First-principles data

Compound & Space group & Case & Method & Remark & Result & expt. \\
\hline
corundum vanadium(III) oxide & - & - & RPBE & doubtful: it includes the strain energy of another functional's geometry & ΔHf -2.02 eV/atom & formation enthalpy = -1230 kJ/mol, or -2.55 eV/atom (298 K) \\
ScYAl2N4 & Pm & - & PW91 & - & volume 13.5 Å³ per atom & - \\
RbPb2PBr2 & P-6m2 & +2% biaxial strain in the (0001) plane & r²SCAN & - & calculated minimum direct band gap 0.412 eV & - \\
Ga3PAsSb & P3m1 & - & PET-OMat-S (machine-learned potential) & - & lowest ω_opt(Γ) (< 0 if imaginary) 48.06 cm⁻¹ & - \\
ordered Sn0.25Ge0.75 & P-4m2 & +2% uniaxial strain along [110] & r²SCAN & - & D(E) averaged from about 0.2 eV below to about 0.2 eV above EF 0.029 states/eV per atom & - \\
SnWO5 & Cc & -3% uniaxial strain along [010] & r²SCAN & doubtful & hole effective mass (harmonic mean over directions) 7.173 m_0 & - \\
zinc-blende mercuric telluride & - & - & GGA-PBEsol & - & isotropic aggregate VP 2.780 km/s; transverse sound velocity vt of the polycrystalline aggregate 1.345 km/s; Debye characteristic temperature from elastic data 138.1 K & longitudinal speed of sound = 2.76 km/s (298 K), Debye temperature = 144 K (sphalerite, 0 K) \\
cubic perovskite BTO & - & -1.2% uniaxial strain along [111] & GGA-PBEsol & - & volume 12.4 Å³ per atom & unstrained BaTiO3 (Pm-3m): volume = 12.86 Å³/atom (diffraction) \\
Ga6P3As2Sb & Cm & -1% biaxial strain in the (010) plane & GGA-PBEsol & - & volume 21.9 Å³ per atom & - \\
ZrN & Fm-3m & on the lattice of TiN & GGA-PBEsol & - & average nearest-neighbor distance 2.103 Å; average nearest-neighbor distance at the 6-coordinate Zr site 2.103 Å & - \\
W2MoVS8 & Pmm2 & -2% uniaxial strain along [001] & PBE+D3(BJ) & - & calculated E_gap 0.00 eV & - \\
Gd2CoTiO6 & Fm-3m & - & rev-vdW-DF2+U & - & electronic density of states at the Fermi level N(EF) 0.246 states/eV per atom; spin polarization near EF 95.79 %; largest local spin magnetic moment μ_spin 6.865 μ_B & - \\
YPd3B & Pm-3m & - & DFT-LDA & - & volume 15.1 Å³ per atom & - \\
MnZn2O3 & Cm & - & rigid-ion Morse (force field) & - & Debye characteristic temperature from elastic data 351.0 K & - \\
Y2Re4SiGeC2 & Amm2 & +0.8% biaxial strain in the (001) plane & GGA-PBE & - & unit-cell parameter a 7.435 Å; b-axis length 4.000 Å; lattice constant c 10.82 Å; volumetric mass density 10.81 g/cm³; average nearest-neighbor distance 2.217 Å; minimum first-shell distance around Y 2.760 Å & - \\
zinc tungstate & P2/c & -1.5% uniaxial strain along [100] & GGA-PBEsol & - & calculated E_gap 2.77 eV & - \\
AuCu5Sn6 & C2/m & +0.5% uniaxial strain along [100] & GGA-PBEsol & - & volume 19.1 Å³ per atom & - \\
AgBP2S6 & - & sheet & PBE0@PBE & - & calculated E_gap 3.04 eV & - \\
Sr3HfTi2O9 & Cmmm & - & mBJ & doubtful: the result may have an error that comes from the set-up or the analysis & me* 0.99 m_0 & - \\
germanium monoselenide & - & atomically thin sheet, +0.75% uniaxial strain along a shortest lattice vector & GGA-PBEsol & - & valence band maximum below the vacuum level 4.35 eV & - \\
copper indium oxide & P4mm & - & PBE+D3(BJ) & - & volume 12.1 Å³ per atom & CuInO2 (R-3m): volume = 13.60 Å³/atom (diffraction) \\
ordered Mg0.5Cd0.25Zn0.25S & I-42m & - & PET-MAD-S 1.6 (machine-learned potential) & - & ΔHf -1.30 eV/atom & - \\
Si2GeSb4 & P21/m & - & PBE+D3 & - & D(E) averaged from about 0.4 eV below to about 0.4 eV above EF 0.340 states/eV per atom & - \\
yttrium chromate(V) & I41/a & -2% biaxial strain in the (001) plane & GGA-PBE & - & net magnetization 0.17 μB/atom & - \\